## HfTi3O8 [C222], Vac_O[0] defect (site 1 of 3), 36-atom cell, from the pure elements
GGA-PBEsol results
E_form: 5.7 eV

## TiWRh2 [P4/mmm], (110) surface, 7.9 Å film
GGA-PBE results
calculated band gap: 0.0 eV

## SnPtS4 [P2/m]
MACE-MPA-0+D3(BJ) (machine-learned potential) results
mean atomic volume: 20 A^3/atom

## 3R-WS2, 2D form, 4 layers
DFT-LDA results
remark: doubtful
IP: 5.1 eV
measured: WS2 (R3m): ionisation energy 5.74 eV (film, 1 layer)

## LuYTa2O8 [C2], N_O defect (site 1 of 4), 12.5% N
PBE0 results
calculated energy gap between occupied and unoccupied states: 2.942 eV
net magnetic moment of the simulation cell (spin only): 1 μB
largest local magnetic moment (spin contribution): 0.610 μB

## GeSi3O8 [Cmmm], Li_i[0] defect, 24-atom cell, from the pure elements
AM05 results
remark: doubtful: it includes the strain energy of another functional's geometry
E_form: 2.3 eV

## Al2PSb(11-20) [P3m1], 10.2 Å film
DFT-LDA results
CBM depth below vacuum: 4.2 eV

## ScBi2FeO6 [R3], Al substituting for Fe, 1 in 4
r²SCAN results
remark: not the ground state
net magnetic moment of the simulation cell (spin only): 15 μB
largest local magnetic moment (spin contribution): 3.854 μB

## InI(100) [Cmcm], 4.7 Å film
GGA-PBEsol results
CBM depth below vacuum: 3.5 eV

## PtTe2 [P-3m1], (11-20) surface, 8.1 Å film
GGA-PBE results
density of electronic states g(E) within roughly 0.2 eV on either side of the Fermi level: 0.678 states/eV per atom

## Mg5ZnS6 [P31m]
GGA-PBEsol results
ε(0): 7

## alpha-WP2, Vac_P[0] defect (8-fold site), 36-atom cell
optB88-vdW results
density of electronic states g(E) within roughly 0.4 eV on either side of the Fermi level: 0.394 states/eV per atom

## B1 PbS(001), 8.8 Å film
DFT-LDA results
IP: 4.5 eV
measured: PbS (Fm-3m): ionisation energy 5 eV (photoemission threshold)

## PbSnTe2(11-20) [R-3m], 9.2 Å film
BLYP results
calculated band gap: 0.8 eV

## CsCu4As3 [P4/mmm], Si_As defect (8-fold site), 1 in 12
DFT-LDA results
density of electronic states g(E) within roughly 0.4 eV on either side of the Fermi level: 0.476 states/eV per atom

## MgZnO2 [Pmn21], neutral Zn vacancy, under +2% of biaxial strain in the (001) plane ({0001} on the underlying hexagonal axes), 32-atom cell, from the pure elements
GGA-PBE results
remark: doubtful: it includes the strain energy of another functional's geometry
E_form: 6.2 eV

## BiSbTe3, 2D form
PBEsol+D3(BJ) results
IP: 5.3 eV

## rock salt NaBr(001) [Fm-3m], 15.1 Å film
HSE06@PBE results
IP: 7.3 eV

## alpha-quartz SiO2 [P3121], (0001) surface, 5.5 Å film
PBEsol+D3(BJ) results
calculated band gap: 3.3 eV
measured: bulk SiO2 (quartz, P3121): band gap 9.0 eV (approximate)

## GeSb2Se4 [R3m]
HSE results
remark: doubtful
calculated smallest direct gap: 0.342 eV

## Ra, thin film exposing the (110) face, about 11 Å thick
rev-vdW-DF2 results
vacuum work function: 2.5 eV

## YBaCuFeO5 [P4mm], N_O defect (5-fold site), 20% N
DFT-LDA results
density of electronic states g(E) within roughly 0.4 eV on either side of the Fermi level: 0.367 states/eV per atom
spin polarization near the Fermi level: 2.28 %
net magnetic moment of the simulation cell (spin only): 2.824 μB
largest local magnetic moment (spin contribution): 2.071 μB

## GaAlAsBi [R3m], Cd_Ga defect, 1 in 7
GGA-PBEsol results
lattice constant a: 4.214 Å
cell parameter along the c axis: 21.25 Å
mean dopant–neighbour distance over the 4 closest atoms: 2.726 Å
volume change per atom: 0.480 %

## IrFe2Ni [P4/mmm]
GGA-PBE results
remark: doubtful: the average over energy may be far from the value at the Fermi level itself, and can even change the other way
density of electronic states g(E) within roughly 0.4 eV on either side of the Fermi level: 1.218 states/eV per atom
spin polarization near the Fermi level: -30.47 %

## RbZrFeAs2(100) [I-4m2], 8.4 Å film
WC results
remark: doubtful: it includes the strain energy of another functional's geometry
γ_surf: 1.0 J m⁻²

## VSnO4 [I41md]
GGA-PBE results
density ρ: 5.700 g/cm^3
average nearest-neighbour interatomic distance: 1.961 Å
lattice constant a: 6.616 Å
cell parameter along the c axis: 6.220 Å
average distance between V and its 6 nearest neighbours: 1.962 Å
average distance between Sn and its 6 nearest neighbours: 2.080 Å

## PbCdTe2 [R3m]
PBE+D3(BJ) results
remark: doubtful
ε∞ (isotropic average): 11.90
direction-averaged n(0): 3.449

## AgCu3O2 [R-3m]
HSE results
calculated smallest direct gap: 1.943 eV

## NaLi2H3(10-10) [P-3m1], 5.3 Å film
GGA-PBEsol results
γ_surf: 0.7 J m⁻²

## InCu3O2 [R-3m], (0001) surface, 6.5 Å film
GGA-PBE results
average nearest-neighbour interatomic distance: 1.945 Å
geometric slab thickness excluding atomic radii: 4.113 Å
minimum interatomic distance: 1.853 Å

## argutite (GeO2), (101) surface, 7.2 Å film
HSE06@PBE results
calculated smallest direct gap: 2.847 eV
measured: bulk GeO2 (rutile, P42/mnm): optical gap 5.35 eV (direct-allowed transition)

## layered LiTiO2(11-20), 8.6 Å film
DFT-LDA results
remark: doubtful: it includes the strain energy of another functional's geometry
γ_surf: 2.1 J m⁻²